compound, symmetry, system, method, atomic volume [A^3/atom], experiment
tetragonal Na1 Pb3, "P4/mmm, No. 123", -, DFT (PBEsol), 28.5, Na1 Pb3 (Pm-3m): volume 28.93 Å³/atom (diffraction)
TiNiSi, F-43m, -, DFT (r2SCAN), 14.2, TiNiSi (Pnma): volume 13.19 Å³/atom (diffraction)
monoclinic Al1 Ga3 O6, "Cm, No. 8", uniaxial strain ε = -1% along [010], PET-OMat-S+D3(BJ) (machine-learned potential), 10.3, -
rhombohedral Ag1 F12 Li1 Sb2, "R-3m, No. 166", -, DFT (PBE), 17.8, -
monoclinic Co1 Pt1 Si2, "Pm, No. 6", pressurized to 3 GPa, DFT-LDA, 12.7, -
monoclinic In1 Lu1 O8 Ta2, "P2, No. 3", -, DFT (r2SCAN), 12.3, -
trigonal Ge1 S1 Se1, "P3m1, No. 156", -, rev-vdW-DF2, 21.4, -
chalcopyrite MgSiN2, -, -2.4% equibiaxial strain in (001), CHGNet 0.3.0 (machine-learned potential), 10.6, -
rhombohedral Hg1 S1 Te1 Zn1, "R3m, No. 160", pressurized to 8 GPa, DFT (r2SCAN), 24.2, -
monoclinic O8 Si3 Sn1, "C2, No. 5", -, rigid-ion Morse (force field), 14.8, -
monoclinic As3 I3 Sc1 V1, "Pm, No. 6", +1.2% equibiaxial strain in (001), PBE+D3(BJ), 28.1, -
cubic Al2 Li1 Ni1, "Fm-3m, No. 225", pressurized to 8 GPa, WC, 11.8, -